DFT results

Bi3 Cs3 S1 Se5 (space group Cm, monoclinic)
functional: r²SCAN
volume: 34 Å³ per atom

VCuGa2 (space group P4/mmm)
functional: GGA-PBEsol
volume: 13 Å³ per atom

As2 Ba1 Ni1 Ru1 (space group I$\bar{4}$m2, tetragonal)
functional: r²SCAN
volume: 21 Å³ per atom

In6Si5 (space group R-3c)
functional: r²SCAN
volume: 24 Å³ per atom

beta-Si3N4 (space group P63/m), -1% uniaxial strain along [0001]
functional: PET-OMat-S (machine-learned potential)
volume: 11 Å³ per atom
expt.: unstrained Si3N4 (P63/m): volume = 10.39 Å³/atom (150 K, diffraction)

Au1 Ba1 Cd1 Ge2 (space group I$\bar{4}$m2, tetragonal)
functional: PET-OMat-S (machine-learned potential)
volume: 24 Å³ per atom

Hg2 Mg2 Se3 Te1 (space group P3m1, trigonal)
functional: r²SCAN
volume: 30 Å³ per atom

Mn1 Te1 (space group Cmc2$_1$, orthorhombic), +2.4% strain applied along the [100] axis
functional: GGA-PBEsol
volume: 29 Å³ per atom
expt.: unstrained Mn1 Te1 (P63/mmc): volume = 25.08 Å³/atom (diffraction)